Crystal; Symmetry; Case; Method; Remark; Result; experimental value
ZrCo4Cd; F-43m, cubic; -; DFT-r2SCAN; -; formation energy from the elements -0.11 eV atom⁻¹; -
(101)-oriented Ni3Al2Si3 surface; Pmmn, orthorhombic; nonmagnetic calculation; DFT-r2SCAN; -; work function Φ 4.91 eV; -
LiMnPd14S16; C2, monoclinic; -; DFT-r2SCAN; -; B0 104 GPa; -
(0001)-oriented Hf3Hg2N2 surface; R-3m, rhombohedral; -; DFT-r2SCAN; -; surface energy per unit area 0.76 J/m2; -
NbIr8; I4/mmm, tetragonal; -; DFT-r2SCAN; -; formation energy from the elements -0.25 eV atom⁻¹; -
Cs2CuGaAs2; P42/m; -; r2SCAN+rVV10; -; mean atomic volume 30.9 Å3/atom; -
GdIn6GaSe20; P1, triclinic; -; r2SCAN+rVV10; -; "ρ 5.24 g/cc; decomposition energy (negative if stable) 76 meV/atom; cohesive energy of the solid 3.31 eV atom⁻¹"; -
orthorhombic silicon monophosphide; -; -; derived from HSE06, and from the study of doping limits (r2SCAN+rVV10, against HSE06's band edges); -; energy difference between the n-type and p-type doping limits 2.65 eV; -
FeSi-type ruthenium monosilicide; -; -; the study of doping limits (r2SCAN, against HSE06's band edges); -; "E_pin(p-type) − E_VBM -1.12 eV; n-type Fermi-level limit below EC -0.31 eV"; -
Ta9As2S6; P-62m; -; DFT-r2SCAN; -; "shear modulus G 67 GPa; tensile modulus 169 GPa"; -
(011)-oriented BaHf4N6 surface; Cmmm, orthorhombic; -; DFT-r2SCAN; -; surface energy per unit area 1.28 J/m2; -
Cs18Ti4O17; P21/c; -; DFT-r2SCAN; -; total magnetic moment per atom 0.00 Bohr magnetons per atom; -
W5Os2Ir5; P2/m, monoclinic; -; DFT-r2SCAN; -; "ρ 21.24 g/cc; decomposition energy (negative if stable) 29 meV/atom; cohesive energy of the solid 7.89 eV atom⁻¹; Fermi-level density of states 0.55 per eV per atom"; -
(132)-oriented Tb3Pd3Ga8 surface; Cmcm, orthorhombic; -; DFT-r2SCAN; -; work function Φ 4.05 eV; -
Nb8Co7Ge8; F-43m, cubic; -; DFT-r2SCAN; the magnetic order is undecided; "largest site-resolved magnetic moment 0.14 μ_B; μ0M 0.03 T; absolute value of the spin polarization at EF 59 %"; -
Sc16Ge11Te; P-4, tetragonal; -; DFT-r2SCAN; -; "shear modulus G 50 GPa; tensile modulus 126 GPa"; -
Lu5Ge3; I4/mcm, tetragonal; -; DFT-r2SCAN; -; total magnetic moment per atom 0.07 Bohr magnetons per atom; -
Nb5WOs2; P3121, trigonal; -; DFT-r2SCAN; -; "shear modulus G 115 GPa; tensile modulus 299 GPa"; -
Cu15In8Al8RhS32; P2, monoclinic; -; r2SCANh; -; "calculated E_gap with SO coupling 1.71 eV; ρ 4.19 g/cc; decomposition energy (negative if stable) 26 meV/atom"; -
calcium dioxide; Pa-3, cubic; -; r2SCAN+rVV10; -; formation energy from the elements -2.15 eV atom⁻¹; CaO2 (C11, I4/mmm): formation enthalpy = -652.7 kJ/mol, or -2.255 eV/atom (298.15 K)
spinel ZnGa2O4; Fd-3m; -; DFT-r2SCAN; -; ε∞ (r2SCAN) 3.84; electronic permittivity = 3.78 (single crystal, infrared ellipsometry)
SrPa2O6; Immm; (031) surface; DFT-r2SCAN; -; surface energy per unit area 0.71 J/m2; -
Rb2CuVTe2Se2; C2/c; -; r2SCAN+rVV10; -; formation energy from the elements -0.89 eV atom⁻¹; -
Ni4Pt; I4/m; -; DFT-r2SCAN; -; B0 224 GPa; -
samarium nickel oxide; R-3, rhombohedral; -; r2SCAN+U; -; B0 187 GPa; SmNiO3 (Pnma): bulk modulus = 167 GPa (powder, synchrotron XRD in a diamond anvil cell)
NaTiW5Si12N24; Pm, monoclinic; -; r2SCAN+rVV10; -; mean atomic volume 11.2 Å3/atom; -
sodium metaniobate; R3c, rhombohedral; ion: O, by: vacancy, directions: 3; r2SCAN (on a learned potential's structures, which DFT didn't relax again where its forces were small, with any size correction from that potential's own relaxations); -; 3D O vacancy migration barrier 0.47 eV; -
(101)-oriented LaRuGe surface; Pnma, orthorhombic; -; DFT-r2SCAN; -; work function Φ 2.51 eV; -
CsRbSc4Hf6N12; P2/m, monoclinic; -; DFT-r2SCAN; -; "decomposition energy (negative if stable) 25 meV/atom; Fermi-level density of states 0.13 per eV per atom"; -
(111)-oriented YGe3 surface; Cmcm, orthorhombic; -; DFT-r2SCAN; -; surface energy per unit area 0.98 J/m2; -
Ca4Al2Sb2Se3; R-3m, rhombohedral; -; DFT-r2SCAN; -; mean atomic volume 27.2 Å3/atom; -
KIrO2; P63/mmc, hexagonal; -; DFT-HSE06; -; "calculated Eg^dir 3.66 eV; calculated E_gap with SO coupling 3.38 eV"; -